DFT results

Task: estimate the PBEsol result for CaF2-type CoSi2.
Answer: cell parameter a 5.327 angstrom
Experimentally, it has a = 5.36 Å (fluorite, 298 K).

Q: What does PBE give for TaNbSb2 (Imm2)?
A: The cell parameter a is 3.721 angstrom, the lattice parameter b is 3.749 angstrom, the lattice parameter c is 12.28 angstrom, the ρ is 10.03 g/cc, the average nearest-neighbour interatomic distance is 2.803 angstrom and the shortest interatomic distance d_min is 2.799 angstrom.

Q: What does PBE+D3(BJ) give for ZrHfS2Se2 (P-3m1)?
A: The cell parameter a is 3.677 angstrom and the lattice parameter c is 11.77 angstrom.

Task: estimate the PBE result for Ga6P5As (P3m1).
Answer: cell parameter a 3.907 angstrom and lattice parameter c 19.33 angstrom

Task: estimate the PBEsol result for Cd2SnS2Se (I4mm).
Answer: cell parameter a 3.954 angstrom and lattice parameter c 16.75 angstrom

Task: estimate the r2SCAN+D3(BJ) result for HfPt3Se4Te4 (P3).
Answer: cell parameter a 7.687 angstrom

Q: What does r2SCAN give for substitutional I on the Te site (ITe) (site 1 of 2) in Y4SeSTe4 (Imm2) (1/12 substitution)?
A: The cell parameter a is 4.499 angstrom, the lattice parameter b is 19.75 angstrom, the lattice parameter c is 7.864 angstrom, the ⟨d_NN⟩ (dopant site, 4-fold coordination) is 3.311 angstrom and the relative change in mean atomic volume is 0.151 %.

Task: estimate the LDA result for substitutional B on the Si site (BSi) in Ge7Si (R3) (1/4 substitution).
Answer: cell parameter a 9.555 angstrom, lattice parameter c 5.907 angstrom, ⟨d_NN⟩ (dopant site, 4-fold coordination) 2.109 angstrom and relative change in mean atomic volume -2.785 %

Q: What does PBEsol give for B20 NiSi?
A: The cell parameter a is 4.469 angstrom, the ρ is 6.459 g/cc, the average nearest-neighbour interatomic distance is 2.342 angstrom and the shortest interatomic distance d_min is 2.342 angstrom.
In the lab, NiSi (orthorhombic, Pnma) shows a density of 5.92 g/cm³ (theoretical density).

Task: estimate the PBEsol result for substitutional H on the O site (HO) (next to 1 Ti) in tetragonal PbTiO3 (P4mm) (8.33% H-doped).
Answer: cell parameter a 3.924 angstrom, lattice parameter c 3.972 angstrom, mean shortest interatomic distance from the doping site 2.006 angstrom and relative change in mean atomic volume -2.833 %

Q: What does PBEsol give for Ba2OS (R-3m)?
A: The cell parameter a is 4.161 angstrom, the lattice parameter c is 20.69 angstrom, the ρ is 5.182 g/cc, the average nearest-neighbour interatomic distance is 2.897 angstrom and the shortest interatomic distance d_min is 2.831 angstrom.

Q: What does PBEsol give for Cd substituting for Ga in GaBP2 (R3m) (25% Cd)?
A: The cell parameter a is 3.480 angstrom, the lattice parameter c is 18.16 angstrom, the ⟨d_NN⟩ (dopant site, 4-fold coordination) is 2.378 angstrom and the relative change in mean atomic volume is 1.639 %.

Q: What does PBEsol give for substitutional Sb on the Mo site (SbMo) in MoSiC2 (P-4m2) (1/8 substitution)?
A: The cell parameter a is 3.119 angstrom, the lattice parameter c is 4.828 angstrom, the ⟨d_NN⟩ (dopant site, 4-fold coordination) is 2.172 angstrom and the relative change in mean atomic volume is 1.070 %.

Q: What does PBE+D3(BJ) give for substitutional Ge on the In site (GeIn) in InGa3Se2S2 (P3m1) (1/4 substitution)?
A: The cell parameter a is 3.752 angstrom, the lattice parameter c is 15.93 angstrom, the ⟨d_NN⟩ (dopant site, 4-fold coordination) is 2.462 angstrom and the relative change in mean atomic volume is -0.537 %.

Task: estimate the PBEsol result for substitutional Fe on the Cu site (FeCu) in LiYCu4 (F-43m) (1/16 substitution).
Answer: cell parameter a 7.043 angstrom, ⟨d_NN⟩ (dopant site, 6-fold coordination) 2.463 angstrom and relative change in mean atomic volume -0.257 %

Task: estimate the PBE result for D022 VAl3.
Answer: cell parameter a 3.772 angstrom, lattice parameter c 8.320 angstrom, ρ 3.699 g/cc, average nearest-neighbour interatomic distance 2.668 angstrom and shortest interatomic distance d_min 2.668 angstrom
When it is measured, a = 3.78, c = 8.321 Å (diffraction).

Task: estimate the PBE result for tetragonal ZrOS (P4/nmm).
Answer: cell parameter a 3.610 angstrom and lattice parameter c 6.391 angstrom

Task: estimate the PBEsol result for chalcopyrite AgGaSe2 (I-42d).
Answer: cell parameter a 5.924 angstrom, lattice parameter c 11.15 angstrom, ρ 5.696 g/cc, average nearest-neighbour interatomic distance 2.477 angstrom and shortest interatomic distance d_min 2.436 angstrom
As measured, AgGaSe2 (I-42d) has a = 5.985, c = 10.9 Å (chalcopyrite, 298 K) and a density of 5.84 g/cm³ (chalcopyrite, X-ray).

Task: estimate the PBE result for Pb substituting for In in a sheet of InGaSSe (1 in 9).
Answer: cell parameter a 3.890 angstrom, thickness excluding van der Waals radii 5.184 angstrom, ⟨d_NN⟩ (dopant site, 4-fold coordination) 2.754 angstrom and change in the in-plane area per atom 1.289 %

Task: estimate the PBE result for substitutional Si on the P site (SiP) in Al4PAsSb2 (R3m) (1/4 substitution).
Answer: cell parameter a 4.177 angstrom, lattice parameter c 41.56 angstrom, ⟨d_NN⟩ (dopant site, 4-fold coordination) 2.462 angstrom and relative change in mean atomic volume 0.418 %

Task: estimate the PBEsol result for N substituting for C (site 6 of 7) in 21R-SiC (R3m) (4.76% N).
Answer: cell parameter a 3.073 angstrom, lattice parameter c 52.75 angstrom, ⟨d_NN⟩ (dopant site, 4-fold coordination) 1.900 angstrom and relative change in mean atomic volume -0.527 %

Q: What does PBEsol give for substitutional Zn on the Ga site (ZnGa) in InGaPAs (R3m) (1/7 substitution)?
A: The cell parameter a is 4.037 angstrom, the lattice parameter c is 20.27 angstrom, the ⟨d_NN⟩ (dopant site, 4-fold coordination) is 2.426 angstrom and the relative change in mean atomic volume is -0.864 %.

Q: What does LDA give for CdZnO2 (R3m)?
A: The cell parameter a is 3.311 angstrom, the lattice parameter c is 16.85 angstrom, the ρ is 6.532 g/cc, the average nearest-neighbour interatomic distance is 1.990 angstrom and the shortest interatomic distance d_min is 1.911 angstrom.

Task: estimate the PBEsol result for Mg2CdZnS4 (R-3m).
Answer: cell parameter a 3.679 angstrom, lattice parameter c 36.06 angstrom, ρ 4.179 g/cc, average nearest-neighbour interatomic distance 2.581 angstrom and shortest interatomic distance d_min 2.544 angstrom